Computed values

ThPtPb (space group #189)
functional: PET-OMat-S (machine-learned potential)
cell volume per atom: 24.9 Å^3/atom

Cu4GeP10 (space group #160)
functional: PBEsol
cell volume per atom: 16.7 Å^3/atom

TiPd3Si3Ge (space group #6)
functional: vdW-DF-cx
cell volume per atom: 15.3 Å^3/atom

Al2S3 (aluminium sulphide) (space group #9)
functional: PBE
cell volume per atom: 22.5 Å^3/atom

La3AgGeS7 (space group #173)
functional: MACE-MPA-0 (machine-learned potential)
cell volume per atom: 23.6 Å^3/atom

Cd3In2Ge3C2 (space group #187), at 3 GPa
functional: PBEsol
cell volume per atom: 19.5 Å^3/atom

PtCu2Al2 (space group #160)
functional: PBEsol
cell volume per atom: 13.7 Å^3/atom

ordered Si0.5Ge0.5 (space group #44)
functional: PBE
cell volume per atom: 22.1 Å^3/atom

PtIr3GeSi3 (space group #6), +1.6% uniaxial strain along [010]
functional: MACE-MPA-0 (machine-learned potential)
cell volume per atom: 15.1 Å^3/atom

CsCl-type InSe (space group Pm-3m)
functional: PET-MAD-S 1.6 (machine-learned potential)
cell volume per atom: 23.3 Å^3/atom

CsHSO4 (caesium hydrogen sulfate) (space group #14)
functional: MACE-MPA-0 (machine-learned potential)
cell volume per atom: 17.9 Å^3/atom
experiment: volume 16.31 Å³/atom (diffraction)

Ag3Sn (space group #187)
functional: PET-OMAD-S (machine-learned potential)
cell volume per atom: 18.8 Å^3/atom
experiment: Ag3Sn (Pmmn): volume 18.49 Å³/atom (diffraction)

ReMoO6 (space group P4/mmm), at 2.5 GPa
functional: PBEsol
cell volume per atom: 13.3 Å^3/atom

tiemannite (mercury(II) selenide), -2.4% biaxial strain in the (111) plane
functional: Stillinger-Weber (force field)
cell volume per atom: 27.4 Å^3/atom
experiment: unstrained HgSe (F-43m): volume 27.98 Å³/atom (diffraction)

wurtzite beryllium telluride (space group #186)
functional: GFN1-xTB (tight binding)
cell volume per atom: 21.4 Å^3/atom

Fe2Co2N (space group P4/mmm), at 7.5 GPa
functional: PBE
cell volume per atom: 10.2 Å^3/atom

Mn5FeSn2 (space group #38), -2% uniaxial strain along [010]
functional: PBEsol
cell volume per atom: 13.0 Å^3/atom

GaAl4P4As (space group #160), at 2 GPa
functional: PET-OMat-S (machine-learned potential)
cell volume per atom: 20.9 Å^3/atom

Au3InSn4 (space group #164), -1.5% biaxial strain in the (11-20) plane
functional: PET-MAD-S 1.6 (machine-learned potential)
cell volume per atom: 24.3 Å^3/atom

fcc Fe (space group Fm-3m)
functional: PBE
remark: not the ground state
cell volume per atom: 10.5 Å^3/atom
experiment: volume 11.58 Å³/atom (diffraction)

HfPt2CoSi4 (space group #6)
functional: PET-OMat-S (machine-learned potential)
cell volume per atom: 15.3 Å^3/atom

ordered Ge0.5Si0.5O2 (space group #4), +1.5% biaxial strain in the (001) plane
functional: PET-OMat-S+D3(BJ) (machine-learned potential)
cell volume per atom: 14.5 Å^3/atom

Fe3Pt6Ni2Ag (space group #12), -2.4% biaxial strain in the (010) plane
functional: SevenNet-0 (machine-learned potential)
cell volume per atom: 14.0 Å^3/atom

Ag3CdNiSe4 (space group #215), spins ferromagnetic
functional: LAK
cell volume per atom: 26.4 Å^3/atom